Computed values

Within BEEF-vdW, Sn₃PbSi₂ in Imm2, orthorhombic (biaxial ε∥ = +3.6%, (100) plane) is found to have a density of states within about 0.2 eV of the Fermi level of 0.193 states/eV per atom, an energy relative to the unstrained cell of 15.06 meV/atom and a mean in-plane stress, positive in tension of 1.909 GPa.
D022 VNi₃ in I4/mmm, tetragonal (-0.8% [001] uniaxial strain) was studied in r2SCAN-L, where its volume equals 11.0 Å³ per atom. Measurements on unstrained VNi3 (I4/mmm) find a volume of 11.31 Å³/atom (diffraction).
CaAu₂AgZn₂ in P3̄m1, trigonal was studied in HSE03, where its calculated band gap equals 0.00 eV.
Within DFT-r2SCAN, Sc₄LiCu in Cmmm, orthorhombic is found to have a net magnetic moment of 0.40 μB per atom.
magnesium orthotitanate (Mg₂TiO₄) in Imma, orthorhombic was studied in DFT-HSE06, where its calculated smallest direct gap equals 5.241 eV.
Within DFT-PBEsol, BaSr₃Mg₂Sb₃As in Cm, monoclinic (remark: doubtful) is found to have a static dielectric constant of 16.5.
CuAgMnSiTe4 in I-4 (on the lattice of CuAgHgSiTe4) was studied in DFT-PBEsol, where its density of states within about 0.2 eV of the Fermi level equals 0.101 states/eV per atom, its spin polarisation near the Fermi level equals -17.35 % and its largest spin moment on one atom equals 4.294 μB.
Within MVS, ordered Cd₀.₆Hg₀.₄S in R3m, rhombohedral is found to have a calculated band gap of 1.34 eV.